Calculated properties

crystal, space group, system, functional, remark, result, measured
Hg1 K2 O2, I4/mmm, -, PBEsol, doubtful, electron band mass 1.04 m_e, -
rutile germania, P4_2/mnm, -, PBEsol, -, electron band mass 0.23 m_e, -
rutile tin dioxide, P4_2/mnm, "-4.5% (001) biaxial strain, out-of-plane dimension fixed", PBEsol, -, average nearest-neighbor distance 1.976 Å; shortest Sn–neighbor distance in the first coordination shell 1.976 Å; distance from Sn to its farthest first-shell neighbor 2.035 Å, -
AgAl3, I4/mmm, -, EAM (force field), -, average volume per atom 16.7 A^3/atom, -
antifluorite lithium telluride, Fm-3m, -, r2SCAN, -, average volume per atom 23.2 A^3/atom, volume 22.93 Å³/atom (diffraction)
rutile MgF2, P42/mnm, -, PBE+D3(BJ), -, electron band mass 0.53 m_e, -
wurtzite zinc oxide, P6_3mc, pressurized to 5 GPa, PBE, -, computed energy gap 0.94 eV, ZnO (P63mc) at ambient pressure: band gap 3.3 eV (298 K)
chalcopyrite ZnGeP2, I-42d, -, PBEsol, -, Θ_D (elastic) 426.5 K, "Debye temperature 428 K (chalcopyrite, calorimetric, 0 K value, low-temperature specific heat)"
antifluorite rubidium sulfide, -, uniaxial strain ∥ [001]: +2.25%, PW91, -, strain-induced change in total energy 1.835 meV per atom; uniaxial stress σ (positive in tension) 0.663 GPa, -
Al3 Ni1 Pt1, P3m1, -, PBEsol, -, cell length a 4.113 Å; lattice parameter c 5.029 Å; crystal density 7.542 g/cm^3; average nearest-neighbor distance 2.469 Å, -
CaCN2 (calcium cyanamide), R-3m, -, AM05, -, m_h* (harmonic average over directions) 0.841 m_e, -
InAu2Sb, P-6m2, -, PET-MAD-S 1.6 (machine-learned potential), -, bulk modulus B 84 GPa, -
γ-copper iodide, -, -, MS2, -, computed energy gap 1.42 eV, band gap 3.1 eV (approximate value)
K1 Sc1 Te2, R-3m, -, PBEsol, without LO-TO splitting, highest Γ-point phonon frequency 237 cm⁻¹, -
AlB2-type titanium diboride, P6/mmm, +2% (0001) biaxial strain, PBE, doubtful, c-axis unscreened plasma energy 3.152 eV, -
rocksalt zinc sulphide, Fm-3m, -, PBE+D3(BJ), -, formation energy -0.62 eV per atom, "ZnS (F-43m): formation enthalpy -206 kJ/mol (298 K, thermochemical tables)"